Computed values

Compound & Symmetry & Case & expt. & Method & Atomic volume [Å3/atom] \\
\hline
Co3GeSi4 & R3 & - & - & DFT-LDA & 11.7 \\
Ge7C & P3m1 & - & - & PET-MAD-S 1.6 (machine-learned potential) & 20.1 \\
hexagonal K$_6$ZnSe$_4$ & P6$_3$mc & under 1 GPa & - & PET-MAD-S 1.6 (machine-learned potential) & 30.8 \\
B27 TiSi & - & - & - & DFT-LDA & 14.1 \\
tetragonal ZnSc$_2$SiO$_6$ & I4/m & - & - & DFT-LDA & 9.3 \\
zinc-blende SnC & F-43m & - & - & PET-OMAD-S (machine-learned potential) & 15.9 \\
D022 Pd3Ta & I4/mmm & - & volume = 15.01 Å³/atom (diffraction) & GGA-PBEsol & 14.9 \\
InGaAlAs3 & Cm & -0.5% uniaxial strain along [001] & - & GFN1-xTB (tight binding) & 23.5 \\
Mo7W & Im-3m & -2% uniaxial strain along [001] & - & EAM (force field) & 15.5 \\
tetragonal Sr$_2$ZrNbO$_6$ & P4/mmm & under 9 GPa & - & r²SCAN & 13.1 \\
Au2S3 & Fdd2 & - & - & GGA-PBE & 21.4 \\
orthorhombic Si$_2$GeO$_6$ & C222 & biaxially strained by +1% in the (001) plane & - & SevenNet-0+D3(BJ) (machine-learned potential) & 14.8 \\
Mg2ZnO3 & P-3m1 & - & - & GGA-PBE & 9.9 \\
simple cubic Si & - & - & Si (Fd-3m): volume = 20.02 Å³/atom (298 K, diffraction) & GGA-PBE & 16.2 \\
2H-Au & - & biaxially strained by -0.8% in the (11-20) plane & unstrained Au (P63/mmc): volume = 17.77 Å³/atom (diffraction) & PET-OMat-S (machine-learned potential) & 17.9 \\
cubic In & Fm-3m & - & In (I4/mmm): volume = 26.14 Å³/atom (diffraction) & GGA-PBE & 27.5 \\